Computed values

cubic Ba2O6TaTl (Fm-3m, no. 225)
functional: r²SCAN
average volume per atom: 15.0 Å³/atom

hexagonal Au4K3Te4 (P-6m2, no. 187)
functional: r²SCAN
average volume per atom: 34.4 Å³/atom

rhombohedral Ge2I6Ru (R-3, no. 148)
functional: r2SCAN+rVV10
average volume per atom: 33.4 Å³/atom

cubic perovskite caesium cadmium bromide (Pm-3m, no. 221)
functional: HSEsol
average volume per atom: 32.7 Å³/atom
observed: volume = 30.28 Å³/atom (diffraction)

orthorhombic AsKS2 (P2_12_12_1, no. 19)
functional: r²SCAN
average volume per atom: 28.4 Å³/atom

orthorhombic strontium azide (Sr(N3)2) (Fddd, no. 70)
functional: r²SCAN
average volume per atom: 14.9 Å³/atom

HoAuSb (F-43m)
functional: r²SCAN
average volume per atom: 25.5 Å³/atom

tetragonal Ge2La2Tl (P4/mbm, no. 127)
functional: GGA-PBE
average volume per atom: 27.4 Å³/atom

U2Ru5B4 (Pbam)
functional: r²SCAN
average volume per atom: 12.6 Å³/atom

cubic AuInY2 (Fm-3m, no. 225)
functional: GGA-PBE
average volume per atom: 25.3 Å³/atom

tetragonal B2CCeIr2 (I4/mmm, no. 139)
functional: GGA-PBE
average volume per atom: 12.8 Å³/atom
observed: volume = 12.79 Å³/atom (diffraction)

Sr3Sc2O5Cl2 (I4/mmm)
functional: r2SCAN+rVV10
average volume per atom: 16.4 Å³/atom

Cs2Hg5Br2Cl10 (C2/m)
functional: r²SCAN
average volume per atom: 31.7 Å³/atom

orthorhombic AgRbSe3U (Cmcm, no. 63)
functional: GGA-PBE
average volume per atom: 29.9 Å³/atom
observed: volume = 28.27 Å³/atom (153 K, diffraction)

tetragonal Be2CoMnO4 (I-4, no. 82)
functional: r²SCAN
average volume per atom: 9.1 Å³/atom

monoclinic Cl4F3KMo2 (C2, no. 5)
functional: r²SCAN
average volume per atom: 21.1 Å³/atom

rhombohedral Hf3O12Sc4 (R3, no. 146)
functional: GGA-PBE
average volume per atom: 11.8 Å³/atom

tetragonal Cl5FeTl2 (P4/mmm, no. 123)
functional: r2SCAN+U+rVV10
average volume per atom: 28.1 Å³/atom

orthorhombic manganese metasilicate (MnSiO3) (C222_1, no. 20)
functional: r2SCAN+U
average volume per atom: 13.9 Å³/atom
observed: MnSiO3 (P-1): volume = 11.50 Å³/atom (diffraction)

triclinic molybdic oxide (MoO3) (P1, no. 1)
functional: r2SCAN+rVV10
average volume per atom: 12.8 Å³/atom
observed: MoO3 (Pnma): volume = 12.69 Å³/atom (diffraction)

tetragonal Sb3Sm2Te (P4mm, no. 99)
functional: r²SCAN
average volume per atom: 29.1 Å³/atom

cubic O3PbTa (Fd-3m, no. 227)
functional: GGA-PBE
average volume per atom: 15.3 Å³/atom

rhombohedral BF2Hf2 (R-3m, no. 166), NM calculation
functional: r2SCAN+rVV10
average volume per atom: 13.8 Å³/atom

tetragonal Cl5CsSn2 (I4/mcm, no. 140)
functional: GGA-PBEsol
average volume per atom: 29.6 Å³/atom
observed: volume = 30.91 Å³/atom (diffraction)

cubic AgF6FeK2 (Fm-3m, no. 225)
functional: r2SCAN+U
average volume per atom: 15.8 Å³/atom

Li3Ni2NbO6 (C2/m)
functional: r2SCAN+U
average volume per atom: 9.0 Å³/atom

orthorhombic Br3CrTeV (Pmc2_1, no. 26)
functional: r2SCAN+U+rVV10
average volume per atom: 25.8 Å³/atom

AcCuNb2O7 (P4/mmm)
functional: r²SCAN
average volume per atom: 16.4 Å³/atom

hexagonal NiPY (P6_3/mmc, no. 194)
functional: r²SCAN
average volume per atom: 16.8 Å³/atom

Y3ScO6 (R-3)
functional: GGA-PBE
average volume per atom: 14.3 Å³/atom

KNi5AlAs2 (P4/mmm)
functional: r²SCAN
average volume per atom: 15.6 Å³/atom

TlCoCl3 (P63/mmc)
functional: r2SCAN+rVV10
average volume per atom: 23.6 Å³/atom